Within r2SCAN, Na2HgSe2 (space group I4/mmm) is found to have a lattice parameter a of 4.243 Å, a c-axis length of 16.37 Å, a mass per unit volume of 4.559 g/cc and an average nearest-neighbor distance ⟨dNN⟩ of 2.664 Å.

As measured, PdSe2 (orthorhombic puckered pentagonal layered, Pbca) at ambient pressure has a highest zone-centre phonon of 271.5 cm⁻¹ (300 K, Raman). PdSe2 (space group P21/c) (at 2 gigapascals) was studied in vdW-DF3-opt2 (remark: without LO-TO splitting), where its highest-frequency Γ mode without LO–TO splitting equals 224 cm⁻¹.

Within AM05, MgAg2SiTe4 (space group I-4) is found to have an average electron effective mass of 0.11 m_0.

WNbSi (space group Pmmn) was studied in HISS+SOC, where its density of states N(E) averaged over approximately EF ± 0.2 eV equals 0.342 states/eV per atom.

ScSbNi2O6 (space group R3) (-0.5% biaxial strain parallel to (11-20)) was studied in r²SCANh (remark: not the ground state), where its net magnetic moment μ equals 0.40 Bohr magnetons per atom.

Al4N2PAs (space group Pm) was studied in WC, where its calculated bandgap energy equals 0.00 eV.

YPdAs (space group F-43m) was studied in PBEsol, where its formation energy from the elements equals -1.11 eV/atom.

Within Stillinger-Weber (force field), Cd6S3SeTe2 (space group P3m1) is found to have a lowest zone-centre optic mode frequency (negative when imaginary) of 33.30 cm⁻¹.

In the lab, unstrained Li2CdSnS4 (Pmn21) shows a band gap of 3.26 eV (powder, diffuse reflectance). Within r2SCAN, Li2CdSnS4 (space group I-42m) (+3% biaxial strain in the (001) plane) is found to have a calculated smallest valence-to-conduction band gap at the same k-point of 2.152 eV.

Ga5AlP2As4 (space group R3) (uniaxial strain ∥ [1-100]: +2.4%) was studied in PBEsol, where its atomic volume equals 22.1 Å³/atom.

TaNbO2I4 (space group Cm) was studied in r²SCAN+rVV10 (remark: doubtful: it includes the strain energy of another functional's geometry), where its excess enthalpy over a mechanical mixture of C2/m TaOI2 and C2/m NbOI2 equals -2.810 meV per atom.

Within LDA, Pb2CdS2Se (space group P-3m1) (at 1 gigapascals) is found to have an atomic volume of 23.3 Å³/atom.